Calculated properties

Within LDA, a Ga(Be) center in α-quartz BeF2 (1 out of 9) is found to have a net spin moment of the cell of 1 μB and a largest spin moment on one atom of 0.425 μB.
Within PET-OMAD-S (machine-learned potential), a neutral Ge(Se) center (next to 3 Sb) in a sheet of GeSb2Se2Te2 (28 atoms per supercell, pure elements as reference) is found to have a defect formation energy of 1.16 eV.
Measurements on In0.5Ga0.5N (alloy, wurtzite, P63mc) find a band gap of 1.75 eV (film, 295 K, optical absorption). Within HSE06@PBE, ordered In0.5Ga0.5N [P3m1, no. 156] is found to have a theoretical widest gap near the Fermi level of 1.485 eV and a theoretical gap between filled and empty levels of 1.485 eV.
Within PBE+D3(BJ), a C(N) center (site 1 of 2) in Li4H3ZnN3 [Imm2, no. 44] (16.7% C-doped) is found to have a theoretical widest gap near the Fermi level of 1.766 eV and a theoretical gap between filled and empty levels of 0.000 eV.
Within r²SCAN, the PtHgPb4(100) surface [I422, no. 97] (7.6 Å thick film) (remark: doubtful: it includes the strain energy of another functional's geometry) is found to have a surface energy of 0.39 J/m².
Within r²SCAN, CuSnO2 [P4mm, no. 99] (remark: doubtful: it includes the strain energy of another functional's geometry) is found to have an energy of formation of -0.87 eV per atom.
Within GGA-PBE, a neutral S-on-Pt antisite (next to 2 S and 4 Se) in TiPt3SSe7 [Pm] (24-atom cell, from the pure elements) (remark: doubtful: it includes the strain energy of another functional's geometry) is found to have a defect formation energy of 2.13 eV.
ordered Sn1.5Ge0.5C [P3m1, no. 156] was studied in GGA-PBE, where its volume equals 20.5 Å³ per atom.
In the lab, CsI (Pm-3m) shows an electron affinity of 0.1 eV. the CsCl-type CsI(110) surface [Pm-3m, no. 221] (9.6 Å thick film) was studied in RPBE+D3(BJ), where its electron affinity equals 1.31 eV.
Ca3NSb [Pm-3m, no. 221] was studied in PET-OMat-S+D3(BJ) (machine-learned potential), where its shear modulus (Hill average) equals 55.35 GPa, its Young's modulus (Hill average) equals 128.4 GPa, its elastic constant C11 equals 139.9 GPa, its elastic constant C12 equals 24.29 GPa and its elastic constant C44 equals 53.77 GPa.
the Ag2PdSn(100) surface [Pmmn, no. 59] (4.7 Å thick film) was studied in GGA-PBEsol, where its work function equals 4.39 eV.
the ordered Sn0.5Si0.5C(11-20) surface [R3m, no. 160] (6.7 Å thick film) was studied in GGA-PBE, where its theoretical band gap equals 0.44 eV.
When bulk ZrO2 (P21/c) is measured, the band gap is 5.5 eV. the monoclinic ZrO2(010) surface [P21/c, no. 14] (5.2 Å thick film) was studied in HSE06@PBE, where its theoretical band gap equals 3.69 eV.
Measurements on ZrC (Fm-3m) find a work function of 3.8 eV. Within GGA-PBEsol, the rock-salt ZrC(110) surface (11.6 Å thick film) is found to have a work function of 3.52 eV.
A neutral V(Cl) center (site 2 of 2) in CsRbNi2Cl6 [P-6m2, no. 187] (30 atoms per supercell, pure elements as reference) was studied in PET-OMat-S (machine-learned potential), where its defect formation energy equals 1.96 eV.
SnPb3 [P3m1, no. 156] was studied in PET-OMAD-S (machine-learned potential), where its energy of formation equals 0.21 eV per atom.